Formula & Symmetry & Case & Functional & Remark & Result & experiment \\
\hline
GeLuScTiO6 & R3 & - & LDA & - & atomic volume 12 Å³/atom & - \\
CdSnSb2 & R3m & In replacing Cd (InCd), 1 out of 7 & PBEsol & - & average DOS within approximately ±0.4 eV of the Fermi level 0.226 states/eV per atom & - \\
MgCd2ZnO4 & P3m1 & - & MACE-MPA-0 (machine-learned potential) & without LO-TO splitting & maximum zone-center phonon frequency (no LO-TO splitting) 541 1/cm & - \\
Si2CGe & Pmn21 & (100) surface, 9.9 Å film & PBEsol & - & avg. NN distance r_NN 1.999 angstrom; slab thickness between the outermost nuclei 9.778 angstrom; minimum distance between any two atoms 1.789 angstrom & - \\
2H-AlN & - & - & PBEsol & - & atomic volume 10 Å³/atom & volume = 10.43 Å³/atom (diffraction) \\
In2Ga2P3As & R3m & Si substituting for Ga (site 2 of 2), 1 in 8 & r²SCAN & - & cell length a 4.060 angstrom; cell parameter along the c axis 39.66 angstrom; average bond length at the dopant site (4 nearest neighbors) 2.344 angstrom; volumetric strain based on volume per atom 0.066 % & - \\
CoNiSi2 & P21 & (100) surface, 13.4 Å film & PBE & - & calculated bandgap 0.0 eV & - \\
GaAl5P6 & Cm & neutral vacant Al site (VAl) (site 2 of 5), 36-atom simulation cell, with respect to the elemental phases & PBEsol & doubtful & formation energy 5.1 eV & - \\
Al3GaN4 & Pm & - & PET-MAD-S 1.6 (machine-learned potential) & - & bulk elastic modulus 194 GPa & - \\
Ga5Sb4Bi & R3m & - & SevenNet-l3i5 (machine-learned potential) & without LO-TO splitting & maximum zone-center phonon frequency (no LO-TO splitting) 178 1/cm & - \\
ZnB2CSi & Pmn21 & - & LDA & - & heat of formation 0.5 eV atom⁻¹ & - \\
TaMo2ReS4Te4 & Pm & - & LDA & - & average DOS within approximately ±0.4 eV of the Fermi level 0.317 states/eV per atom & - \\
Fe2CuNi & P4/mmm & - & PBE & - & cell length a 2.531 angstrom; cell parameter along the c axis 7.325 angstrom; mass density 8.278 g cm⁻³; avg. NN distance r_NN 2.523 angstrom; minimum distance between any two atoms 2.520 angstrom & - \\
Ge3Si11 & R3m & neutral vacant Si site (VSi) (site 5 of 11), calculated in a cell of 42 atoms & PBEsol & - & mean radial displacement of the defect's first coordination shell (positive outward) -0.536 angstrom; max. displacement of host atoms 1.921 angstrom & - \\
AuZn & P63/mmc & (10-10) facet, film 10.2 angstroms in thickness & PBEsol & - & average DOS within approximately ±0.2 eV of the Fermi level 0.173 states/eV per atom & - \\
NaLiTiCoO4 & Cm & - & PBE & - & atomic volume 10 Å³/atom & - \\